Computed values

Formula	Symmetry	Case	Functional	Volume [Å³ per atom]	measured
GaAs	-	-	GGA-PBE	24	volume 22.59 Å³/atom (diffraction)
FePt2Ni5	P4/mmm	-0.75% biaxial strain in the (001) plane	EAM (force field)	11	-
L10 FePd	-	-	MACE-MPA-0 (machine-learned potential)	14	-
Bi3Sb3Se4S2	P3m1, no. 156	pressurized to 4.5 GPa	r²SCAN+D3(BJ)	26	-
CsPbI2Br perovskite	P4/mmm	-	GGA-PBEsol	46	CsPbI2Br (P21/m): volume 48.16 Å³/atom (295 K, diffraction)
vacancy-ordered double perovskite Rb2PdI6	-	-	PET-OMat-S (machine-learned potential)	42	volume 38.87 Å³/atom (diffraction)
β-Si3N4	P63/m, no. 176	(0001) biaxial strain, ε = +0.8%	GFN1-xTB (tight binding)	11	unstrained Si3N4 (P63/m): volume 10.39 Å³/atom (200 K, diffraction)
Eu2Cu6P5	I4/mmm	-	PBE+U	16	volume 15.72 Å³/atom (293 K, diffraction)
ordered BaZr0.5Ti0.5O3	Pmm2, no. 25	-	GGA-PBE	14	-
B4N3P	Imm2	-	PBE+D3(BJ)	11	-
ZnPbO2	P4mm	-	DFT-LDA	16	-
ordered Ge0.625Si0.375	P3m1, no. 156	-	GGA-PBEsol	22	-